Simulation summary

crystal & space group & system & method & remark & result & experiment \\
\hline
TaO2F & P42/mmc & at 6 GPa & PBE & - & (V − V$_{0}$)/V$_{0}$ -3.031 % & - \\
Ti3CN2 & P-3m1 & - & GFN1-xTB (tight binding) & without LO-TO splitting & highest phonon wavenumber at q = 0 (without LO–TO splitting) 497 cm-1 & - \\
InAl$_{3}$O$_{6}$ & Cm, monoclinic & (010) biaxial strain, ε = +0.8% & MACE-MPA-0 (machine-learned potential) & - & cell volume per atom 11.0 Å³/atom & - \\
Hf2Ti3SiCN3 & Imm2 & at 6 GPa & PBEsol & - & longest C bond length in the first coordination shell 2.239 Å; (V − V$_{0}$)/V$_{0}$ -3.911 % & - \\
LaBiAl$_{2}$O$_{6}$ & R32, rhombohedral & - & HSE06 & - & calculated bandgap 3.88 eV & - \\
Sr$_{2}$HfTiO$_{6}$ & Pmm2, orthorhombic & - & PBE & doubtful & hole eff. mass (directional harmonic avg.) 1.323 m₀ & - \\
MnVBi$_{2}$ & P$\bar{3}$m1, trigonal & - & PBE & - & ρ$_{calc}$ 9.451 g/cm3; average nearest-neighbor distance 2.852 Å; lattice parameter a 4.199 Å; lattice parameter c 6.026 Å; mean distance between the bismuth site and the 6 closest atoms 2.855 Å & - \\
Ga$_{2}$AlAs$_{2}$Sb & Cm, monoclinic & - & PBE & - & shortest bond length from Al to its first coordination sphere 2.481 Å; longest Al bond length in the first coordination shell 2.683 Å & - \\
LaCu$_{2}$Si$_{2}$ & I4/mmm, tetragonal & +3% uniaxial deformation along [110] & r2SCAN & - & near-Fermi-level density of states (DOS, window half-width ≈ 0.2 eV) 0.279 states/eV per atom; strain-induced change in total energy 6.177 meV/atom; tension-positive uniaxial stress 3.799 GPa & - \\
wurtzite aluminium phosphide & - & +2% uniaxial deformation along [1$\bar{1}$00] & PBEsol & - & mean strain normal to the load axis -0.515 % & - \\
B-phase vanadium dioxide & - & - & PET-OMat-S (machine-learned potential) & - & cell volume per atom 12.0 Å³/atom & volume = 11.42 Å³/atom (diffraction) \\
Ga2B2N3P & Cm & on the lattice of Al2B2N3P & PBE & - & electron effective mass 0.36 m₀ & - \\
Mg$_{4}$Ni$_{6}$SbO$_{12}$ & P1, triclinic & - & r2SCAN & - & calculated band gap on the k-point mesh, which may exceed the true gap (0 if below 0.1 eV) 0.00 eV & - \\
Mn5NiSnGe & Amm2 & - & MACE-MPA-0 (machine-learned potential) & - & lowest ω$_{opt}$(Γ) (< 0 if imaginary) 67.97 cm-1 & - \\
B3 beryllium telluride & - & - & PBE & without LO-TO splitting & highest phonon wavenumber at q = 0 (without LO–TO splitting) 460 cm-1 & BeTe (F-43m): highest zone-centre phonon = 461 cm⁻¹ (film, Raman scattering) \\
PtPd & P4/mmm, tetragonal & constrained to the PtAu lattice & PET-OMAD-S (machine-learned potential) & - & bulk elastic modulus 163 GPa & - \\
Sn$_{3}$PbGe$_{4}$Si$_{4}$ & Cm, monoclinic & -0.5% uniaxial deformation along [010] & PBEsol & - & near-Fermi-level density of states (DOS, window half-width ≈ 0.4 eV) 0.069 states/eV per atom; strain-induced change in total energy 0.218 meV/atom; tension-positive uniaxial stress -0.481 GPa & - \\
SrHg$_{2}$ & P6/mmm, hexagonal & - & PET-MAD-S 1.6 (machine-learned potential) & - & ΔE$_{f}$ -0.54 eV per atom & - \\
AsSbSeTe$_{2}$ & - & two-dimensional (2D) nanosheet & GLLB-SC & - & calculated smallest direct gap 1.333 eV & - \\
Al$_{4}$AsP$_{3}$ & P$\bar{4}$3m, cubic & - & PET-OMAD-S (machine-learned potential) & - & cell volume per atom 21.0 Å³/atom & - \\
NbW3S7Se & Pm & -2% biaxial strain in the (001) plane & GFN1-xTB (tight binding) & doubtful: the average over energy may be far from the value at the Fermi level itself, and can even change the other way & near-Fermi-level density of states (DOS, window half-width ≈ 0.4 eV) 0.322 states/eV per atom & - \\
hafnium orthosilicate & P$\bar{3}$m1, trigonal & at a pressure of 0.5 GPa & PBE & - & hole eff. mass (directional harmonic avg.) 1.374 m₀ & - \\
RhCu$_{5}$Al$_{2}$ & R$\bar{3}$m, rhombohedral & - & PET-OMAD-S (machine-learned potential) & - & elastic modulus C$_{44}$ 33.57 GPa; Poisson's ratio (Hill) 0.401; aggregate compressional wave velocity V$_{P}$ 4.981 km s⁻¹; transverse acoustic velocity v$_{T}$ in polycrystalline form 2.025 km s⁻¹; Debye temperature from elastic constants 296.2 K & - \\
CaGa$_{2}$ & P6$_{3}$/mmc, hexagonal & +2% equibiaxial strain in (0001), other strain components zero & r2SCAN & - & average nearest-neighbor distance 2.807 Å; shortest bond length from Ga to its first coordination sphere 2.701 Å; longest Ga bond length in the first coordination shell 3.403 Å & - \\